Within DFT (PBE), Sb at the Ge position (site 2 of 2) in tetragonal Ge₅SiN₈ (I4̄) (1 in 10) is found to have a lattice constant a of 6.912 Å, a lattice constant c of 6.929 Å, a mean distance from the doped site to its 4 nearest neighbours of 2.051 Å and a change in volume per atom of 3.748 %.
Within DFT (PBEsol), orthorhombic TiVSi₄ (Amm2) is found to have a density of states within about 0.2 eV of the Fermi level of 0.529 states/eV per atom.
A two-dimensional (2D) nanosheet of monoclinic HfTaSe₄ (C2/m) (3 layers) was studied in DFT (LDA), where its density of states within about 0.2 eV of the Fermi level equals 0.390 states/eV per atom.
A two-dimensional (2D) nanosheet of InGa₅Se₆ was studied in DFT (PBEsol) (remark: doubtful), where its electron affinity equals 3.89 eV.
Within HSE06@PBE, a sheet of SnGeSe2 (Pmc21) (3 layers) (remark: doubtful) is found to have an electron affinity of 4.14 eV.
Within AM05, monoclinic Ge₂NPO (Cc) is found to have a mean electron mass of 0.27 electron masses.
monoclinic YScTa₂O₈ (P2) was studied in DFT (LDA), where its energy of formation equals -3.61 eV per atom.
the hexagonal TaGeC₂ (101̄0) surface (P6₃mc) (14.1 Å film) was studied in DFT (LDA), where its theoretical band gap equals 0.00 eV.
MgSb2O6 (C2/m) was studied in DFT (PBEsol), where its density equals 5.426 g/cm³, its mean distance to the nearest neighbour equals 1.937 Å, its lattice constant a equals 9.942 Å, its lattice constant b equals 3.827 Å, its lattice constant c equals 6.651 Å and its β of the conventional cell equals 118.4 °. As measured, MgSb2O6 (bystromite, P42/mnm) has a density of 5.7 g/cm³ (natural mineral).
Within DFT (LDA), tetragonal ZnCd₂F₂Br₄ (I4/mmm) is found to have a volume of 28.6 Å³ per atom.
the hexagonal HfZrN₂ (112̄0) surface (P6̄m2) (6.3 Å film) was studied in DFT (r2SCAN), where its density of states within about 0.2 eV of the Fermi level equals 0.461 states/eV per atom.
Within PBE0@PBE, InGaO3 (Cm) is found to have a theoretical band gap of 3.76 eV. When InGaO3 (β-Ga2O3 type, C2/m) is measured, the band gap is 3.3 eV (approximate).
Within PBE+D3(BJ), a sheet of LiAuI4 (P21/c) (1 layer) is found to have an electron affinity of 5.20 eV.
hexagonal MgMn₆Sn₆ (P6/mmm) was studied in r²SCAN+rVV10 (remark: doubtful: it includes the strain energy of another functional's geometry), where its energy of formation equals -0.08 eV per atom.
The (0001) surface of alpha-quartz SiO2 (P3221) (5.5 Å film) was studied in HSEsol, where its theoretical smallest direct gap equals 5.237 eV. Experiment gives bulk SiO2 (P42/mnm) an optical gap of 8.75 eV (single crystal, 290 K, optical absorption threshold).
Within PET-OMat-S (machine-learned potential), the CdGeP₂ chalcopyrite (110) surface (4.0 Å film) is found to have a surface energy of 0.50 J/m².
monoclinic Cd₅Se₂Te₃ (Cm) was studied in DFT (PBE), where its theoretical band gap equals 0.37 eV. Measurements on CdSe0.4Te0.6 (alloy) find a band gap of 1.32 eV (minimum of gap versus composition).
Within DFT (PBEsol), the rhombohedral Hg₂Zn₃S₄Se (112̄0) surface (R3m) (4.0 Å film) is found to have an electron affinity of 3.81 eV.
the pyrite-type PdSe₂ (110) surface (8.8 Å film) was studied in DFT (LDA), where its work function equals 5.19 eV. When PdSe2 (puckered pentagonal layered, Pbca) is measured, the work function is 4.88 eV (film, 20 layers, Kelvin probe force microscopy).
Within PET-MAD-S 1.6 (machine-learned potential), a neutral Ge-on-Si antisite (site 2 of 2) in trigonal SnSi₂Ge₃ (P3m1) (24-atom cell, from the pure elements) is found to have a defect formation energy of -0.09 eV.
The (010) surface of SnGe2 (Imm2) (6.4 Å film, hydrogen-capped) was studied in DFT (PBE), where its electron affinity equals 3.99 eV.
A sheet of InSe (R3m) (3 layers) was studied in PBE+D3(BJ), where its cleavage energy equals 0.31 J/m².
Within DFT (PBEsol), the hexagonal FeCo₂ (112̄0) surface (P6̄m2) (3.7 Å film) is found to have a density of states within about 0.2 eV of the Fermi level of 1.084 states/eV per atom, a spin polarisation near the Fermi level of -59.61 % and a largest spin moment on one atom of 2.868 μB.
Within DFT (PBE), the hexagonal TaMoN₂ (112̄0) surface (P6₃/mmc) (4.4 Å film) is found to have a work function of 3.96 eV.
A neutral missing Ga atom in a sheet of GaSe (36-atom cell, Se-rich) was studied in PET-OMat-S (machine-learned potential), where its defect formation energy equals 0.57 eV.
Within DFT (PBEsol), orthorhombic Hf₂ZrTi₅N₄ (Amm2) is found to have a mean distance from Hf to its 3 nearest neighbours of 2.183 Å.
Within DFT (PBE), orthorhombic Ti₃NbSi₈ (Amm2) (remark: doubtful: it includes the strain energy of another functional's geometry) is found to have an energy of formation of -0.52 eV per atom.
A two-dimensional (2D) nanosheet of monoclinic NbWMoS₆ (Cm) (1 layer) was studied in PBE+D3(BJ), where its work function equals 5.84 eV.
Within DFT (PBEsol), PbSi2C3 (P63mc) is found to have a lattice constant a of 3.275 Å and a lattice constant c of 16.38 Å.
tetragonal Ga₄PAs₂Sb (P4̄2m) was studied in DFT (PBE), where its volume equals 24.5 Å³ per atom.
The (100) surface of YTiSi (P4/nmm) (8.1 Å film) was studied in DFT (PBE), where its work function equals 3.50 eV.
the cubic MoTe₂ (001) surface (Pa3̄) (6.8 Å film) was studied in PET-OMat-S (machine-learned potential) (remark: doubtful: the cells may differ in a second way, such as a distortion that only some of them made, so their differences needn't come from the stated change), where its surface energy equals -0.35 J/m².